Task: estimate the rVV10 result for As4 O1 S3 in P1 (under biaxial strain of +1.5% in the (001) plane) (remark: without LO-TO splitting).
Answer: highest phonon wavenumber at q = 0 (without LO–TO splitting) 456 cm-1

Q: What does r²SCAN+D3(BJ) give for tantalum oxide (Ta₂O₅) in Pmmn (remark: without LO-TO splitting)?
A: The highest phonon wavenumber at q = 0 (without LO–TO splitting) is 1014 cm-1.

Measurements on Bi2 Se2 Te1 (rhombohedral tetradymite-type, R-3m) find a highest zone-centre phonon of 159 cm⁻¹ (300 K, polarised micro-Raman).
Q: What does HSE06 give for Bi2 Se2 Te1 in I4/mmm (remark: without LO-TO splitting)?
A: The highest phonon wavenumber at q = 0 (without LO–TO splitting) is 187 cm-1.

Q: What does MACE-MPA-0 (machine-learned potential) give for Nb3B4 in Immm (-1.6% biaxial strain in the (100) plane) (remark: without LO-TO splitting)?
A: The highest phonon wavenumber at q = 0 (without LO–TO splitting) is 785 cm-1.

Task: estimate the MACE-MPA-0 (machine-learned potential) result for the Cs-Na-Bi compound CsNa₂Bi in Pmmn (-1.5% strain along the [010] axis, no transverse cell relaxation) (remark: without LO-TO splitting).
Answer: highest phonon wavenumber at q = 0 (without LO–TO splitting) 171 cm-1

Task: estimate the LDA result for YNiHgGe2 in I-4m2 (remark: without LO-TO splitting).
Answer: highest phonon wavenumber at q = 0 (without LO–TO splitting) 283 cm-1

Task: estimate the PBEsol result for B5 N4 Sb1 in Imm2 (remark: without LO-TO splitting).
Answer: highest phonon wavenumber at q = 0 (without LO–TO splitting) 1057 cm-1

Experimentally, unstrained BN (rhombohedral, ABC stacking, R3m) has a highest zone-centre phonon of 1366 cm⁻¹ (powder, Raman spectroscopy).
Q: What does rev-vdW-DF2 give for r-BN in R3m (+1.5% uniaxial strain along [11-20]) (remark: without LO-TO splitting)?
A: The highest phonon wavenumber at q = 0 (without LO–TO splitting) is 1322 cm-1.

Task: estimate the PBEsol result for Na6 O1 Se2 in P3̄m1 (remark: without LO-TO splitting).
Answer: highest phonon wavenumber at q = 0 (without LO–TO splitting) 386 cm-1

Q: What does optPBE-vdW give for the Y-Pt-Ag compound Y₂PtAg in Fm3̄m (remark: without LO-TO splitting)?
A: The highest phonon wavenumber at q = 0 (without LO–TO splitting) is 164 cm-1.

Q: What does SevenNet-0 (machine-learned potential) give for the Nb-Pb compound Nb₂Pb in I4/mmm (remark: without LO-TO splitting)?
A: The highest phonon wavenumber at q = 0 (without LO–TO splitting) is 167 cm-1.

Q: What does MACE-MPA-0 (machine-learned potential) give for titanium molybdenum antimonide (TiMoSb) in I4mm (remark: without LO-TO splitting)?
A: The highest phonon wavenumber at q = 0 (without LO–TO splitting) is 223 cm-1.

Task: estimate the r²SCAN+rVV10 result for chromium gallium telluride (CrGa₂Te₄) in P3̄m1 (remark: without LO-TO splitting).
Answer: highest phonon wavenumber at q = 0 (without LO–TO splitting) 229 cm-1

Task: estimate the BEEF-vdW result for O in Cmme (remark: without LO-TO splitting).
Answer: highest phonon wavenumber at q = 0 (without LO–TO splitting) 1549 cm-1

Task: estimate the PET-OMat-S (machine-learned potential) result for Mo2Ir in P-6m2 (remark: without LO-TO splitting).
Answer: highest phonon wavenumber at q = 0 (without LO–TO splitting) 240 cm-1

Q: What does PET-OMat-S (machine-learned potential) give for ordered Sr₀.₅Ca₀.₅Fe₂Ge₂ in Cmmm (remark: without LO-TO splitting)?
A: The highest phonon wavenumber at q = 0 (without LO–TO splitting) is 290 cm-1.

Q: What does PBEsol give for the Ag-Cu-Al compound AgCu₂Al₄ in Cmmm (remark: without LO-TO splitting)?
A: The highest phonon wavenumber at q = 0 (without LO–TO splitting) is 346 cm-1.

Q: What does MACE-MPA-0 (machine-learned potential) give for the Ta-Rh compound Ta₃Rh₅ in Cmmm (under biaxial strain of +1.6% in the (001) plane, other dimensions fixed) (remark: without LO-TO splitting)?
A: The highest phonon wavenumber at q = 0 (without LO–TO splitting) is 181 cm-1.

Q: What does BEEF-vdW give for strontium calcium gold arsenide (SrCaAuAs) in F4̄3m (remark: without LO-TO splitting)?
A: The highest phonon wavenumber at q = 0 (without LO–TO splitting) is 149 cm-1.

Task: estimate the PBEsol result for the W-Ru-Zn compound WRu₂Zn in Fm3̄m (pressure: 7.5 GPa) (remark: without LO-TO splitting).
Answer: highest phonon wavenumber at q = 0 (without LO–TO splitting) 258 cm-1

Q: What does r²SCAN give for Al2 As5 In5 Sb2 in R3m (remark: without LO-TO splitting)?
A: The highest phonon wavenumber at q = 0 (without LO–TO splitting) is 362 cm-1.

Q: What does PBEsol give for CsKSe in P4/nmm (remark: without LO-TO splitting)?
A: The highest phonon wavenumber at q = 0 (without LO–TO splitting) is 148 cm-1.

Task: estimate the rVV10+SOC result for CaF2-type PtAl₂ (uniaxial strain ε = -1.2% along [111]) (remark: without LO-TO splitting).
Answer: highest phonon wavenumber at q = 0 (without LO–TO splitting) 277 cm-1

Task: estimate the r²SCAN+D3(BJ)-ATM result for As1 F4 K1 in C2 (remark: without LO-TO splitting).
Answer: highest phonon wavenumber at q = 0 (without LO–TO splitting) 618 cm-1